When BaSI (C2/m) is calculated with r²SCAN, the hole effective mass m_h* harmonically averaged over directions is 1.412 m0. When Zn_{Mg} in Ce2MgSi2 (P4/mbm) (1 out of 6) is calculated with GGA-PBEsol (remark: doubtful: the average over energy may be far from the value at the Fermi level itself, and can even change the other way), the spin polarisation near the Fermi level is 42.92 %. We ran sX-LDA on the (110) surface of MgCdSSe (Pmn21) (10.8 Å film) and found that its electron affinity is 4.13 eV. When Sc2Mo2B3 (P-1) is calculated with HSE, the computed band-gap energy is 0.00 eV. We ran HSE on CuAgScY(110) (P4mm) (thickness t = 9.5 Å) and found that its D(E) averaged from about 0.2 eV below to about 0.2 eV above E_F is 0.691 states/eV per atom. We ran GGA-PBEsol on MoNb2Ti(110) (Fm-3m) (thickness t = 4.5 Å) and found that its work function φ is 4.44 eV. We ran r²SCAN on C_{N} in H6PNO4 (I-42d) (1 out of 4) and found that its average nearest-neighbor distance at the 4-coordinate dopant site is 1.086 Å and its change in average atomic volume is 8.320 %. When bulk PbSe0.5Te0.5 (alloy, Fm-3m) is measured, the band gap is 0.3 eV (300 K, optical gap). We ran GW (G0W0 from r2SCAN) on Pb2SeTe(100) (Pmn21) (thickness t = 4.5 Å) and found that its computed E_g^dir is 2.533 eV. When Pd6MnTi (P4/mmm) is calculated with GGA-PBEsol, the D(E) averaged from about 0.4 eV below to about 0.4 eV above E_F is 0.741 states/eV per atom, the spin polarisation near the Fermi level is 15.13 % and the largest atomic spin magnetic moment is 3.844 μB. When Zn8Hg2S2Te3Se5 (C2) is calculated with GGA-PBEsol, the cell volume per atom is 24.5 Å³/atom. We ran DFT-LDA on V_{In}× (site 4 of 4) in In9La2Ca (P4/mmm) (24-atom supercell) and found that its D(E) averaged from about 0.4 eV below to about 0.4 eV above E_F is 0.531 states/eV per atom. When Si_{Fe} (site 1 of 3) in GaFe (R-3m) (1 out of 13) is calculated with r²SCAN, the unit-cell parameter a is 12.54 Å, the lattice parameter c is 7.578 Å, the average nearest-neighbor distance at the 12-coordinate dopant site is 2.531 Å and the change in average atomic volume is -0.439 %. We ran r2SCAN+rVV10 on V_{Ge}× (site 2 of 4) in Ge4Bi3InTe10 (Pm) (36-atom supercell) and found that its average outward displacement of the defect's nearest neighbors is -0.050 Å and its maximum host-atom displacement Δr_max is 0.231 Å. In experiments on Pd3Zr (P63/mmc), the formation enthalpy is -0.875 eV per atom. When D024 Pd3Zr is calculated with r²SCAN, the heat of formation is -0.86 eV/atom. When V_{H}× (site 2 of 3) in Mg2KRbH6 (P4/mmm) (40-atom supercell) is calculated with GGA-PBEsol, the cell spin magnetic moment is 1 μB and the largest atomic spin magnetic moment is 0.027 μB. We ran DFT-LDA on Zn_{Mg} (next to 2 Ag, 6 Au and 6 Mg) in Ag2Au2Mg3 (C2/m) (1 out of 12) (remark: doubtful: it includes the strain energy of another functional's geometry) and found that its ΔE_sub is 0.60 eV. We ran HSE on CdIn5Al6N12 (Pmm2) (far pair) (remark: doubtful: the run may have ended in a false, metastable or unconverged electronic or spin state) and found that its computed maximum gap around the Fermi energy is 1.288 eV and its computed HOMO-LUMO energy gap ΔE_HL is 0.327 eV. When Mn3B4(100) (Immm) (thickness t = 5.8 Å) is calculated with GGA-PBEsol, the D(E) averaged from about 0.2 eV below to about 0.2 eV above E_F is 0.593 states/eV per atom, the spin polarisation near the Fermi level is 6.82 % and the largest atomic spin magnetic moment is 2.972 μB. When In2PAs(11-20) (P-6m2) (thickness t = 5.8 Å) is calculated with PBEsol+D3(BJ), the work function φ is 5.08 eV. We ran optPBE-vdW on HgAg2GeSe4(100) (I-42m) (thickness t = 11.8 Å) and found that its electron affinity is 5.27 eV. We ran HSE on Pb_{Bi} (site 1 of 2) in SiBi4Te7 (P-3m1) (1 out of 16) (remark: doubtful: it includes the strain energy of another functional's geometry) and found that its ΔE_sub is 0.11 eV. When Cu2Ti(010) (Cmcm) (thickness t = 9.0 Å) is calculated with GGA-PBEsol, the D(E) averaged from about 0.4 eV below to about 0.4 eV above E_F is 0.693 states/eV per atom. When Mg2Si(001) (Pnma) (thickness t = 8.0 Å) is calculated with optB86b-vdW (remark: doubtful: it includes the strain energy of another functional's geometry), the E_surf is 0.89 J m⁻². When B_{i}× in Pd4Y3Mg (P4/mmm) (32-atom cell, μ_i = μ_i(pure element)) is calculated with r2SCAN+SOC (remark: doubtful: it includes the strain energy of another functional's geometry), the defect formation energy is 1.16 eV. When InZnAuBa(11-20) (R3m) (thickness t = 6.8 Å) is calculated with GGA-PBEsol, the computed band-gap energy is 0.00 eV. We ran HSE on a film with its surfaces parallel to the (100) planes of CoGe2 (~7 Å thick, outermost Co replaced by Pt) and found that its computed band-gap energy is 0.00 eV. When Zr_{In} in CsCl-type InRh (Pm-3m) (with 3.7% zirconium) is calculated with MS1, the D(E) averaged from about 0.4 eV below to about 0.4 eV above E_F is 0.505 states/eV per atom. We ran DFT-LDA on CuRbCl3(100) (I4/mmm) (thickness t = 6.8 Å) and found that its computed band-gap energy is 0.64 eV. We ran GGA-PBEsol on O substituting for N (site 1 of 2) in Hf8C3As2N3 (P-3m1) (11.1% O) and found that its D(E) averaged from about 0.4 eV below to about 0.4 eV above E_F is 0.242 states/eV per atom. We ran HSE on Na3Cu3P2S8 (P1) and found that its computed band-gap energy is 3.18 eV. When Al3Ba2 (P-1) is calculated with GGA-PBEsol, the D(E) averaged from about 0.4 eV below to about 0.4 eV above E_F is 0.631 states/eV per atom. When Hg_{Al} in AlPS3Se (P1) (1 out of 6) is calculated with HSE (remark: doubtful: it includes the strain energy of another functional's geometry), the ΔE_sub is 3.72 eV.